DFT results

| compound | space group | system | functional | result | measured |
|---|---|---|---|---|---|
| W<sub>2</sub>TaN<sub>3</sub> | P4/mmm | - | r2SCAN meta-GGA | density of states within about 0.2 eV of the Fermi level 0.209 states/eV per atom; shear modulus (Hill average) 215.8 GPa; Young's modulus (Hill average) 536.5 GPa; elastic constant C11 753.4 GPa; elastic constant C12 123.6 GPa; elastic constant C13 156.3 GPa | - |
| PbAlP | R3m | - | optB88-vdW | density of states within about 0.2 eV of the Fermi level 0.436 states/eV per atom | - |
| Ti2InZn | P4/mmm | - | DFT (PBEsol) | density of states within about 0.2 eV of the Fermi level 1.062 states/eV per atom; mean Fermi velocity 2.390 10⁵ m/s; shear modulus (Hill average) 55.10 GPa; Young's modulus (Hill average) 142.6 GPa; elastic constant C11 162.1 GPa; elastic constant C12 94.18 GPa | - |
| Ga<sub>3</sub>InAsSb<sub>3</sub> | R3m | -4.5% biaxial strain in the (0001) plane | r2SCAN meta-GGA | density of states within about 0.2 eV of the Fermi level 0.063 states/eV per atom; energy relative to the unstrained cell 46.31 meV/atom; mean in-plane stress, positive in tension -6.086 GPa | - |
| Al<sub>4</sub>Ga<sub>3</sub>InLa<sub>2</sub> | Amm2 | +1.6% uniaxial strain along [001], other dimensions held | r2SCAN meta-GGA | density of states within about 0.2 eV of the Fermi level 0.489 states/eV per atom; energy relative to the unstrained cell 1.795 meV/atom; uniaxial stress, positive in tension 1.581 GPa | - |
| Pd<sub>2</sub>GeSi | P4mm | - | DFT (PBEsol) | density of states within about 0.2 eV of the Fermi level 0.253 states/eV per atom; shear modulus (Hill average) 48.22 GPa; Young's modulus (Hill average) 131.3 GPa; Drude plasma energy (mean over directions) 5.488 eV; Drude plasma energy (in the basal plane) 5.234 eV; Drude plasma energy (along c) 5.964 eV | - |
| Pd<sub>7</sub>Ca | Fm-3m | - | r²SCAN+D3(BJ)-ATM+SOC | density of states within about 0.2 eV of the Fermi level 1.254 states/eV per atom | - |
| Mo<sub>5</sub>W<sub>2</sub>Al | I4/mmm | - | DFT (PBEsol) | density of states within about 0.2 eV of the Fermi level 0.673 states/eV per atom; shear modulus (Hill average) 110.3 GPa; Young's modulus (Hill average) 290.0 GPa; elastic constant C11 415.2 GPa; elastic constant C12 175.8 GPa; elastic constant C13 198.7 GPa | - |
| HfIr5Al4 | P4/mmm | - | HISS | density of states within about 0.2 eV of the Fermi level 0.125 states/eV per atom | - |
| AlZn<sub>3</sub>Mg<sub>2</sub> | R-3m | +1.6% biaxial strain in the (0001) plane | N12 | density of states within about 0.2 eV of the Fermi level 0.335 states/eV per atom; energy relative to the unstrained cell 3.140 meV/atom; mean in-plane stress, positive in tension 2.011 GPa | - |
| Pt<sub>3</sub>Sc<sub>2</sub>Ca | P4/mmm | - | SCAN | density of states within about 0.2 eV of the Fermi level 0.521 states/eV per atom | - |
| fct PtFe | - | at 6 GPa | HSE06 hybrid DFT | density of states within about 0.2 eV of the Fermi level 0.403 states/eV per atom; spin polarisation near the Fermi level -47.65 %; largest spin moment on one atom 3.470 μB | PtFe (P4/mmm): ordered moment = 2.8 μB (for Fe, by neutron diffraction, on a bulk sample) |
| Ba<sub>2</sub>N<sub>2</sub>H | C2/c | - | r²SCAN+D4 | density of states within about 0.2 eV of the Fermi level 0.393 states/eV per atom | - |
| LaIrIn5 | P4/mmm | - | SCAN | density of states within about 0.2 eV of the Fermi level 0.305 states/eV per atom | - |
| IrRuLaB<sub>2</sub> | I-4m2 | on the lattice of LaRuCoB2 | HSE12s | density of states within about 0.2 eV of the Fermi level 0.185 states/eV per atom | - |
| Fe5NiGa2 | I4/mmm | -3% biaxial strain in the (100) plane | r²SCAN+rVV10 | density of states within about 0.2 eV of the Fermi level 0.502 states/eV per atom; spin polarisation near the Fermi level -62.80 %; largest spin moment on one atom 2.632 μB; energy relative to the unstrained cell 27.71 meV/atom; mean in-plane stress, positive in tension -13.13 GPa | - |